DFT results

CsTbCdSe3 (Cmcm) (on the r2SCAN+rVV10 structure) was studied in r²SCAN+rVV10 with independent particles and HSE06's gap, where absorption reaches 1 per μm (remark: 4f levels left out), where its computed optical gap equals 3.18 eV. When it is measured, the band gap is 2.67 eV (single crystal, (010) face).
BiSbTeSe2 (R3m) was studied in DFT-PBE (remark: of the electrons alone, at long wavelengths), where its refractive index equals 4.44 and its birefringence equals 1.58.
rocksalt NaBr (Fm-3m) was studied in r²SCAN+rVV10, where its highest phonon at Γ with LO-TO splitting equals 213 cm⁻¹ and its LO phonon at Γ equals 213 cm⁻¹. Measurements on it find a zone-centre LO phonon of 209 cm⁻¹ (infrared reflectivity oscillator fit).
SrHfO3 (Pnma) was studied in r²SCAN0, where its computed band gap equals 7.03 eV. Experiment gives SrHfO3 (Pnma) a band gap of 6.1 eV (film, spectroscopic ellipsometry).
Dy2Ba3P4S16 (Pbcn) was studied in DFT-PBE, where its lattice constant a equals 19.407 Å, its lattice constant b equals 10.427 Å and its lattice constant c equals 12.778 Å. Measurements on it find a = 19.112, b = 10.265, c = 12.602 Å (293 K, diffraction, on the paper's own axes).
Within r²SCAN+rVV10, cubic Laves phase Rh2La is found to have a formation energy of -0.73 eV per atom.
β-FeSO4 was studied in DFT-PBEsol, where its spin moment of Fe equals 3.27 μB. Measurements on FeSO4 (CrVO4 type, Cmcm) find an ordered moment of 4.1 μB (for Fe).
MnBi2Te4 (R-3m) was studied in PBE+D3 (remark: D3 may have made this false), where its volume equals 30.4 Å³ per atom. Measurements on it find a volume of 31.69 Å³/atom (diffraction).
Within PBEsol, at 300 K with vibrations, on the crystal relaxed again in that, hexagonal close-packed Lu is found to have a volume of 27.7 Å³ per atom. When it is measured, the volume is 29.50 Å³/atom (diffraction).
Bi3CsSe5 (Pnma) was studied in RPBE, where its lattice constant a equals 23.932 Å, its lattice constant b equals 4.289 Å and its lattice constant c equals 12.754 Å. When it is measured, a = 22.74, b = 4.171, c = 12.472 Å (293 K, diffraction, on the paper's own axes).
gahnite (Al2ZnO4) was studied in B3LYP, where its computed band gap equals 6.21 eV.
AgHf (P4/nmm) was studied in optB88-vdW, where its formation energy equals -0.13 eV per atom.
Within PBE0, spinel Cr2FeS4 (Fd-3m) is found to have a computed least direct gap of 2.80 eV.
Ca10Ge16B6O51 (Pba2) was studied in rev-vdW-DF2, where its volume equals 11.5 Å³ per atom.
Within optB86b-vdW, A15 IrCr3 is found to have a spin moment of Cr of 0.86 μB.
beta-NaFeO2-type GaLiS2 was studied in DFT-r2SCAN, where its lattice constant a equals 6.538 Å, its lattice constant b equals 7.863 Å and its lattice constant c equals 6.249 Å. Measurements on GaLiS2 (Pna21) find a = 6.516, b = 7.864, c = 6.221 Å (powder X-ray diffraction, on the paper's own axes).
Within HSEsol, BaMgF4 (Cmc21) is found to have a volume of 14.2 Å³ per atom. Measurements on it find a volume of 14.43 Å³/atom (10 K, diffraction).
lacunar spinel Mo4GaS8 (F-43m) was studied in r²SCAN+rVV10, where its cohesive energy equals 4.92 eV per atom.
Within LAK, BiTl2P2S7 (C2/c) is found to have a lattice constant a of 23.607 Å, a lattice constant b of 6.873 Å, a lattice constant c of 19.168 Å and a cell angle β of 120.57 degrees.
tetragonal LaOCl (P4/nmm) (using the r²SCAN-relaxed structure) was studied in DFT-HSE06, where its computed least direct gap equals 5.70 eV.
cubic BaZrO3 (Pm-3m) was studied in vdW-DF2, where its volume equals 15.8 Å³ per atom. In experiments on BaZrO3 (Pm-3m), the volume is 14.73 Å³/atom (diffraction).
C15 ZrCo2 (Fd-3m) was studied in revPBE+D3, where its volume equals 13.1 Å³ per atom. Measurements on it find a volume of 13.89 Å³/atom (diffraction).
Within DFT-r2SCAN, columbite-(Mn) (Nb2MnO6) is found to have a spin moment of Mn of 4.11 μB.
Within RPBE, euclase (BeAlSiO5H) is found to have an electronic permittivity of 2.85.
Within vdW-DF2, half-Heusler PtYSb is found to have a formation energy of -1.17 eV per atom.
Within HSE06+D3, rocksalt EuTe is found to have a static dielectric constant of 11.7. As measured, EuTe (Fm-3m) has a static permittivity of 8.23.
Mg3Al2Si3O12 (Ia-3d) was studied in MS2, where its formation energy equals -2.94 eV per atom. As measured, it has a formation enthalpy of -6285 kJ/mol (pyrope, 298.15 K).
H-phase AlTi2N was studied in r²SCAN+D4, where its lattice constant a equals 2.969 Å and its lattice constant c equals 13.582 Å. When AlTi2N (P63/mmc) is measured, a = 2.989, c = 13.615 Å (powder, XRD).
Within r²SCAN0, alpha-USi2 (remark: in its own antiferromagnetic order) is found to have a magnetic moment of 0.00 μB per atom.
Within DFT-r2SCAN, ZrCuRbSe3 (Cmcm) is found to have a lattice constant a of 3.915 Å, a lattice constant b of 15.358 Å and a lattice constant c of 10.233 Å. In experiments on ZrCuRbSe3 (Cmcm), a = 3.895 Å (single crystal, 293 K, single-crystal X-ray diffraction, on the paper's own axes).
AsI3 (R-3) was studied in vdW-DF2, where its volume equals 44.8 Å³ per atom. As measured, it has a volume of 40.19 Å³/atom (diffraction).
Heusler InTiPd2 was studied in DFT-HSE06, where its magnetic moment equals 0.18 μB per atom.